Calculated properties

monoclinic Ge1 O6 Si2 (C2) | PBE+D3(BJ) | calculated band gap 4.6 eV
double perovskite MgLa2TiO6, at 12 GPa | CHGNet 0.3.0 (machine-learned potential) | volume per atom 12 Å³ per atom; vs measured: MgLa2TiO6 (P21/c) at ambient pressure: volume = 12.10 Å³/atom (diffraction)
KMnH3 (Pm-3m), spins alternating (110) planes | PBE | net magnetic moment μ 0.0 μB per atom
Ag2CuSn (P3m1), at 2 GPa | r2SCAN | calculated band gap 0.0 eV
hexagonal Mo1 S1 Se1 (P-6m2), -1% uniaxial strain along [0001] | PBE+D3(BJ) | volume per atom 18 Å³ per atom
orthorhombic N2 Nb1 V1 (Pmma) | PBE | maximum first-shell N–neighbour separation r_max 2.157 Å
rhombohedral Bi1 Sb3 Se1 Te5 (R3m), +1.5% uniaxial strain along [001] | LDA | calculated min. direct gap 0.191 eV
rhombohedral Al1 Ga2 In1 O6 (R3), -0.75% biaxial strain in the (0001) plane | PBE | electron effective mass 0.24 m_0